MgB$_4$ (magnesium tetraboride) (No. 62); BLYP; atomic volume 9 A^3/atom; vs lab value: volume = 9.04 Å³/atom (diffraction)
h-terbium indate, on the r2SCAN structure; CAM-B3LYP (remark: 4f levels left out); calculated energy band gap 6.5 eV
α-arsenic telluride (No. 12); vdW-DF3-opt2; shear modulus of a randomly oriented polycrystal 22.0 GPa; orientation-averaged Young's modulus 53.5 GPa; Poisson's ratio of a randomly oriented polycrystal 0.218; stiffness matrix element C11 50.3 GPa; stiffness matrix element C12 10.2 GPa; stiffness matrix element C13 12.7 GPa
RbCoF$_3$ (rubidium cobalt fluoride) (No. 221); r²SCAN+D4; atomic volume 14 A^3/atom
ErBiW$_2$O$_9$ (No. 62); PBE+U; a-axis length 32.497 Å; unit-cell parameter b 5.711 Å; c lattice constant 3.926 Å; vs lab value: a = 32.112, b = 5.64, c = 3.958 Å (293 K, diffraction, on the paper's own axes)
BaMn$_2$P$_2$ (No. 139); r²SCAN; spin magnetic moment of Mn 3.70 μ_B; vs lab value: ordered moment = 4.2 μB (ThCr2Si2-type tetragonal, powder, for Mn, neutron diffraction)
russellite bismuth tungstate; GGA-PBE; atomic volume 15 A^3/atom; vs lab value: volume = 13.53 Å³/atom (296 K, diffraction)
rhombohedral KIO3 (R3m); HSE06+D3; electronic dielectric constant 3.37
diopside (CaMgSi2O6) (C2/c); r²SCAN0; a-axis length 9.708 Å; unit-cell parameter b 8.868 Å; c lattice constant 5.229 Å; interaxial angle β 105.95 °; vs lab value: a = 9.747, b = 8.932, c = 5.249 Å (powder XRD, on the paper's own axes)
jadarite NaLiHSiB$_3$O$_8$; vdW-DF2; a-axis length 6.841 Å; unit-cell parameter b 13.964 Å; c lattice constant 7.783 Å; interaxial angle β 124.16 °
L12-ordered Fe$_3$Pt; HSE06; atomic volume 13 A^3/atom; vs lab value: volume = 14.49 Å³/atom (diffraction)
akimotoite (MgSiO3) (R-3); r²SCAN+rVV10; E$_{coh}$ 6.06 eV per atom
thenardite (sodium sulfate); B3LYP; ΔH$_f$ -1.9 eV per atom; vs lab value: formation enthalpy = -331.52 kcal/mol, or -2.0537 eV/atom (V, orthorhombic, 298.15 K)
TeI4 (I41/amd); vdW-DF3-opt2; calculated min. direct gap 1.35 eV
calcite-type gallium borate; GGA-PBE; ΔH$_f$ -2.1 eV per atom
Cr (chromium) (No. 229); SCAN (remark: in its own antiferromagnetic order); magnetization M 0.0 μB/atom
cubic aluminum nitride (No. 216); r²SCAN0; calculated energy band gap 5.7 eV; vs lab value: band gap = 5.34 eV (zinc blende, indirect)
Sr$_2$SnS$_3$F$_2$ (No. 62); LDA; atomic volume 20 A^3/atom; vs lab value: volume = 20.79 Å³/atom (diffraction)
C1b MnNiSb; GGA-PBE; magnetization M 1.3 μB/atom; vs lab value: saturation moment per atom = 1.283 μB
NaCl-type rubidium hydride; rVV10; ΔH$_f$ -0.3 eV per atom; vs lab value: formation enthalpy = -54 kJ/mol
SbO$_2$ (antimony tetroxide) (No. 33); r²SCANh; atomic volume 13 A^3/atom; vs lab value: volume = 12.81 Å³/atom (diffraction)
TiOBr (titanium oxybromide) (No. 59); SCAN (remark: in its own antiferromagnetic order); magnetization M 0.0 μB/atom
tetragonal zircon bismuth vanadate (No. 141); r²SCAN+D4; ΔH$_f$ -2.2 eV per atom
Mn3Ta2O8 (I41/a), on the r2SCAN+U structure; B3LYP; calculated min. direct gap 4.00 eV